1. Mg16Sb8N23Cl in No. 1: r²SCANh volume 13.8 Å³/atom
2. Na3SbO4 (trisodium antimonate) in No. 13: PBEsol volume 12.3 Å³/atom; vs observed: volume 12.21 Å³/atom (diffraction)